DFT results

[PBE] rhombohedral TiFe3O6 [R3], -1% biaxial strain parallel to (0001): average volume per atom = 10.3 Å³/atom
[PET-OMAD-S (machine-learned potential)] rhombohedral ordered Ga0.75Al0.25Bi [R3m]: average volume per atom = 31.8 Å³/atom
[r²SCAN] Al2AsSb [P-4m2], -2% uniaxial strain along [100]: average volume per atom = 25.8 Å³/atom
[SevenNet-l3i5 (machine-learned potential)] cubic ThPtSn [F-43m]: average volume per atom = 26.5 Å³/atom
[SevenNet-0 (machine-learned potential)] monoclinic HfTi6N7 [C2/m], ε_[001] = -2.4%, uniaxial: average volume per atom = 9.9 Å³/atom
[PET-MAD-S 1.6 (machine-learned potential)] rhombohedral In7P6As [R3m]: average volume per atom = 26.1 Å³/atom
[PBEsol] tetragonal ordered Ga0.8Al0.2As [I-4], -1.6% biaxial strain parallel to (001): average volume per atom = 22.6 Å³/atom
[PET-OMat-S (machine-learned potential)] orthorhombic Li6CoMnN4 [I222], +1.5% biaxial strain parallel to (001): average volume per atom = 9.3 Å³/atom
[PBE] tetragonal ordered Ta2.5Nb0.5Sb [P-4m2]: average volume per atom = 18.6 Å³/atom
[PBEsol] tetragonal MnFeCo3Ni3 [P-4m2], +1.2% biaxial strain parallel to (001): average volume per atom = 10.7 Å³/atom
[PET-OMat-S+D3(BJ) (machine-learned potential)] hexagonal In2GaAlS6 [P-6m2], at 1.5 GPa: average volume per atom = 20.4 Å³/atom
[PBEsol+D3] cubic perovskite LaAlO3, at 3 GPa: average volume per atom = 10.5 Å³/atom [observed: LaAlO3 (Pm-3m) at ambient pressure: volume 11.08 Å³/atom (diffraction)]
[PBE+D3(BJ)] orthorhombic ordered SnS1.5Se0.5 [Imm2], -0.75% biaxial strain parallel to (001): average volume per atom = 24.1 Å³/atom
[PBE+D3(BJ)] orthorhombic HgSn2Zn3O6 [Pmm2], at 6 GPa: average volume per atom = 13.3 Å³/atom
[LDA] monoclinic RuO4 [C2/c], +1.5% biaxial strain parallel to (100): average volume per atom = 13.2 Å³/atom
[r²SCAN] cubic NaTaO3 [Pm-3m]: average volume per atom = 12.3 Å³/atom [observed: volume 12.15 Å³/atom (diffraction)]
[LDA] cubic AlB3P4 [P-43m]: average volume per atom = 13.4 Å³/atom
[LDA] hexagonal Sc2AlP3 [P-6m2]: average volume per atom = 17.4 Å³/atom
[PBE] Pb2HfRuO6 [P4/mmm]: average volume per atom = 13.6 Å³/atom
[GFN1-xTB (tight binding)] HfSi5C6 [Pm]: average volume per atom = 12.0 Å³/atom
[PBE+D3(BJ)] NbWS3Se [C2/m], +1.5% biaxial strain in the (100) plane: average volume per atom = 19.2 Å³/atom
[PET-OMat-S (machine-learned potential)] Mg2Pb3Se5 [I4/mmm], +1.6% uniaxial strain along [100]: average volume per atom = 27.0 Å³/atom
[r²SCAN] rhombohedral AlBSb2 [R3m], +0.75% biaxial strain parallel to (0001): average volume per atom = 24.1 Å³/atom
[PBEsol] spinel CdIn2O4 [Fd-3m], +0.75% biaxial strain in the (001) plane: average volume per atom = 13.9 Å³/atom [observed: unstrained CdIn2O4 (Fd-3m): volume 13.75 Å³/atom (diffraction)]
[PET-OMat-S (machine-learned potential)] tetragonal ordered Zn0.5Cd0.5O [P4/mmm], at 12 GPa: average volume per atom = 11.3 Å³/atom
[PET-OMat-S (machine-learned potential)] orthorhombic Ba4Ti3O10 [Cmce]: average volume per atom = 14.4 Å³/atom
[LDA] B2 CoFe [Pm-3m]: average volume per atom = 10.5 Å³/atom [observed: volume 11.66 Å³/atom (diffraction)]
[PBEsol] Al4N3P [Amm2]: average volume per atom = 12.6 Å³/atom
[rev-vdW-DF2] trigonal W2Ti2SeTe7 [P3m1]: average volume per atom = 25.5 Å³/atom
[PBEsol] monoclinic Y2Sc2AlInSb6 [P2/m]: average volume per atom = 26.4 Å³/atom
[MACE-MPA-0 (machine-learned potential)] tetragonal Nb2Se5 [I4/mmm]: average volume per atom = 40.6 Å³/atom
[PBEsol] WMoSi4 [P4/mmm], -1% uniaxial strain along [110]: average volume per atom = 13.2 Å³/atom